[r2SCAN] hexagonal Sr2CuZn2P3 in #194: E_f = -0.89 eV atom⁻¹
[r2SCAN] hexagonal LaOs3B2 in #191: E_f = -0.29 eV atom⁻¹
[r2SCAN+rVV10] rhombohedral Lu2Cr4GaAl in #166: E_f = -0.21 eV atom⁻¹
[r2SCAN] tetragonal Ca2Mg2In in #139: E_f = -0.27 eV atom⁻¹
[r2SCAN] orthorhombic Na2Mg4Hg5 in #72: E_f = -0.21 eV atom⁻¹
[rev-vdW-DF2] tetragonal LiZnN in #131: E_f = -0.27 eV atom⁻¹; vs experiment: LiZnN (F-43m): formation enthalpy -137 kJ/mol (powder, high-temperature oxide melt drop solution calorimetry)
[vdW-DF-cx] triclinic Li2PdF4 in #2: E_f = -2.17 eV atom⁻¹
[r2SCAN+rVV10] rhombohedral SbPI6 in #146: E_f = -0.20 eV atom⁻¹
[r2SCAN] monoclinic Sr2Ge2SeS3 in #4: E_f = -1.37 eV atom⁻¹
[r2SCAN] InHI2 in Immm: E_f = -0.33 eV atom⁻¹
[r2SCAN+rVV10] monoclinic LiAs3O4Cl2 in #4: E_f = -1.38 eV atom⁻¹
[r2SCAN] tetragonal SrGa2Sn2 in #139: E_f = -0.34 eV atom⁻¹
[r2SCAN] trigonal CsRbSeO4 in #164: E_f = -1.52 eV atom⁻¹
[r2SCAN+rVV10] orthorhombic Ba2InSbSe5 in #36: E_f = -1.40 eV atom⁻¹
[r2SCAN] tetragonal NaZnBi in #129: E_f = -0.28 eV atom⁻¹
[r2SCAN] orthorhombic ThGeO4 in #63: E_f = -2.88 eV atom⁻¹